Calculated properties

Crystal; Space group; Case; experimental value; Method; Remark; Result
CaGeSe2; Fd-3m; -; -; DD-PBE0; -; "onset of the high-absorption region (α ≥ 10/μm) 2.702 eV; reflectance (589 nm) 32.38 %; index of refraction at 589 nm 3.640; extinction coefficient k at 589 nm 0.005; index of refraction at 193 nm 0.588; extinction coefficient k at 193 nm 2.562"
Co2RhSc3Ge3; Amm2; -; -; r²SCAN; -; calculated electronic band gap 0.00 eV
PdMoTiZr; P4mm; -; -; optB88-vdW; -; "DOS near E_F (about ±0.2 eV) 0.665 states/eV per atom; mean carrier speed at the Fermi energy 3.396 10⁵ m/s"
Cr4CN; I-4m2; -; -; MACE-MPA-0 (machine-learned potential); -; "VRH shear modulus G 93.39 GPa; Young's modulus (Voigt–Reuss–Hill average) 245.2 GPa; elastic stiffness constant C11 530.9 GPa; elastic stiffness constant C12 139.4 GPa; elastic stiffness constant C13 115.3 GPa; elastic stiffness constant C33 271.5 GPa"
HgCd3Te4; Fmm2; ε = +1.5% along [110], all other strain components zero; -; r²SCAN; -; hole effective mass m_h* harmonically averaged over directions 0.153 m0
CaPb3; Pm-3m; -; band gap 0 eV (L1_2, a metal, no gap); MS2; -; calculated electronic band gap 0.00 eV
Co5Ir2Pt3; P3m1; (0001) in-plane biaxial strain of +0.75%; -; GGA-PBEsol; -; mean atomic volume 13.0 A^3/atom
NbMo3Se7Te; P3m1; -; -; GFN1-xTB (tight binding); -; DOS near E_F (about ±0.4 eV) 0.378 states/eV per atom
Rh5Hf; Cmmm; -; -; LAK; -; DOS near E_F (about ±0.2 eV) 1.016 states/eV per atom
ScBi3S3Te3; Pm; -; -; r2SCAN+rVV10; doubtful; average electron effective mass 0.30 m0
Pd3CaGe; Imma; fixed BaPd3Ge cell; -; r²SCAN; -; Debye temperature derived from elastic moduli 214.4 K
MgMn2Pt9; P4/mmm; -; -; GGA-PBEsol; -; net magnetic moment μ 0.66 Bohr magnetons per atom
Cs2SiH6; Fm-3m; -; -; PET-OMAD-S (machine-learned potential); -; "polycrystalline P-wave velocity 2.814 km s⁻¹; S-wave velocity of the polycrystalline material 1.535 km s⁻¹; Debye temperature derived from elastic moduli 201.2 K"
Ca4BiTe2Br; Cmme; -; -; HSE; -; configurational energy (I4/mmm ordering taken as zero) 17.24 meV atom⁻¹
orthorhombic Bi2Se3; Pnma; +0.75% [010]/[001] shear strain; unstrained Bi2Se3 (trigonal layered, R-3m): band gap 0.2 eV (optical measurement); GGA-PBEsol; -; calculated electronic band gap 0.88 eV
PtMn3Fe2; P-3m1; under biaxial strain of -3.6% in the (0001) plane, other dimensions fixed; -; GGA-PBEsol; -; net magnetic moment μ 1.77 Bohr magnetons per atom